crystal; symmetry; case; method; remark; calculated band gap [eV]; expt.
Al6Sn5; R-3c, no. 167; -; hybrid DFT (HSE06); -; 0.46; -
NaNbO3; P4mm, no. 99; applied [001]–[110] shear of +3.6%; hybrid DFT (HSE06); -; 3.38; unstrained NaNbO3 (Pbcm): band gap = 3.4 eV (approximate typical value)
Cs2AuH5; I4mm, no. 107; under biaxial strain of -3% in the (001) plane, other dimensions fixed; hybrid DFT (HSE06); -; 2.21; -
Zr2Ti2CrN5; Cm, no. 8; magnetic ordering: UUD; hybrid DFT (HSE06); -; 0.00; -
Zr2Si; Pnma, no. 62; under biaxial strain of +2.4% in the (001) plane, other dimensions fixed; DFT-LDA; -; 0.00; unstrained Zr2Si (tetragonal, I4/mcm): band gap = 0 eV (metallic, no gap)
NaZnSeH; R-3m, no. 166; -; hybrid DFT (HSE06); -; 3.24; -
LaPt3Ge; P4mm; -; hybrid DFT (HSE06); -; 0.00; -
1T-Gd2CCl2; -; -; HSE06+D3(BJ); -; 1.08; band gap = 0.39 eV (layered trigonal MXene-type, powder, UV-vis-NIR diffuse reflectance)
Na6CrFeSi2C2O14; Pm, no. 6; applied [010]–[100] shear of +1.5%; DFT (r2SCAN); not the ground state; 1.43; -
Mo3Mn5; P4/mmm, no. 123; -; DFT (r2SCAN); doubtful; 0.00; -
ilmenite CdSnO3; -; uniaxial strain ∥ [11-20]: -2%; DD-RSH-CAM; -; 4.04; unstrained CdSnO3 (ilmenite, R-3): band gap = 3.07 eV
HfPd4Ga3; R-3m, no. 166; -; WC; -; 0.00; -